HSE06 predicts that Li2GaAlO4 in I-4 has a calculated band gap of 6.01 eV.
SevenNet-l3i5 (machine-learned potential) gives RhIr₂Al₄ in R-3m, #166 (remark: without LO-TO splitting) a highest Γ-point phonon frequency of 320 1/cm.
MACE-MPA-0 (machine-learned potential) gives WPtCu in I4mm an E_form of -0.02 eV atom⁻¹.
AM05 gives LiAu₂Si in Fm-3m, #225 a calculated band gap of 0.00 eV.
r2SCAN+D3(BJ) gives As4Te3SeCl4 in P1 an effective mass of electrons of 0.60 m₀.
Experimentally, unstrained As2Te3 (C2/m) has a density of 6 g/cm³ (300 K). Experimentally, unstrained As2Te3 (R-3m) has a = 4.047, c = 29.492 Å (300 K, powder diffraction). r2SCAN+D3(BJ) gives β-As₂Te₃ in R-3m, #166 (-3% axial strain in the [0001] direction) a unit-cell parameter a of 4.070 Å, a c-axis lattice parameter of 28.80 Å, a crystal density of 6.422 g/cm^3, an average nearest-neighbor distance ⟨dNN⟩ of 2.857 Å, a shortest center-to-vertex distance in the As coordination polyhedron of 2.829 Å and a largest As–ligand distance in the first coordination shell of 2.969 Å.
rMS-RPBEl predicts that VNbC₂ in P-6m2, #187 has a V/N of 12.0 Å³/atom.
LDA predicts that NbNi5 in F-43m has an E_form of -0.24 eV atom⁻¹.
HSE06 predicts that MoRu in Pmma, #51 has a density of states within about 0.2 eV of the Fermi energy of 0.846 states/eV per atom.
HSE06 predicts that Mg₄Sc₃Ag in Im-3m, #229 (remark: doubtful: it includes the strain energy of another functional's geometry) has an E_form of -0.04 eV atom⁻¹.
rVV10 gives ordered Hf₀.₅Ti₀.₅Te₃ in Pm, #6 a minimum optical phonon frequency ω_min at the Γ point (imaginary modes negative) of 31.27 1/cm.
r2SCAN gives ZrNbSi₂O₇ in C2, #5 (remark: doubtful: a missing or small moment may come from starting with too little spin, or none) a density of states within about 0.4 eV of the Fermi energy of 0.259 states/eV per atom.